Calculated properties

RPBE run on Ni in Fm-3m, (110) surface, 18.4 Å film finished: density of states within about 0.2 eV of the Fermi level = 1.673 states/eV per atom, spin polarisation near the Fermi level = -81.59 %, largest spin moment on one atom = 0.777 μB
PBE run on InGa₂AlO₆ in Cm, neutral O vacancy (V_O) (next to 2 Al, 1 Ga and 1 In), vs. pure elements, 30 atoms/cell (remark: doubtful: it includes the strain energy of another functional's geometry) finished: defect formation energy = 3.84 eV
LDA run on NbWSi4 in C2/m, (100) surface, 4.0 Å film (remark: doubtful: it includes the strain energy of another functional's geometry) finished: surface energy = 2.39 J/m²
B3LYP run on Ga6Al2AsP5Sb2 in Pm (remark: doubtful: it includes the strain energy of another functional's geometry) finished: energy of mixing from Ga3AlAs3Sb and Ga3AlP3Sb in the R3m structure = 0.589 meV/atom
PBE run on Na3LiBr4 in P-43m finished: mean electronic relative permittivity = 2.394, long-wavelength refractive index (mean over directions) = 1.547, birefringence (extraordinary less ordinary index) = 0.000
r2SCAN run on Al₄InGaSe₆, isolated sheet finished: energy of formation = -0.79 eV per atom
PBEsol run on CrB-type MoB(001) surface, d_slab = 4.6 Å finished: mean distance to the nearest neighbour = 2.009 Å, distance between the film's outermost nuclei = 2.957 Å, shortest distance between two atoms = 1.773 Å
rev-vdW-DF2 run on monoclinic InSe in C2/m, sheet, 2 layers finished: calculated band gap = 1.37 eV [experiment: InSe (R3m): band gap = 1.62 eV (nanostructure, 4 layers, 300 K, Photoluminescence)]
PBE run on rock-salt YBi in Fm-3m, (001) surface, 12.7 Å film finished: surface energy = 0.47 J/m²
PBEsol+D3 run on LaAs3O9 in C2221, neutral O vacancy (site 5 of 5), 26-atom cell, from the pure elements (remark: doubtful: it includes the strain energy of another functional's geometry) finished: defect formation energy = 1.29 eV
PBEsol run on BN in P6̄m2, isolated sheet, 2 layers thick (remark: doubtful) finished: ionization potential = 5.94 eV
PBE run on CoSn2 in I4/mcm finished: calculated band gap = 0.00 eV
LDA run on AuAg₃ in C2/m finished: shortest distance between two atoms = 2.802 Å
PBE run on α-TeO₂(001) surface, d_slab = 9.3 Å finished: electron affinity = 2.42 eV
PBE+D3 run on rocksalt MgO(110) surface, d_slab = 10.5 Å finished: ionization potential = 4.66 eV [experiment: MgO (Fm-3m): ionisation energy = 6.7 eV (MIES)]
PBEsol run on GaAl4P2Sb3 in R3m finished: elastic constant C33 = 126.1 GPa, elastic constant C44 = 29.43 GPa, Poisson's ratio (Hill average) = 0.271, Vickers hardness (empirical estimate) = 5.147 GPa, longitudinal speed of sound in a polycrystal = 5.238 km/s, transverse speed of sound in a polycrystal = 2.937 km/s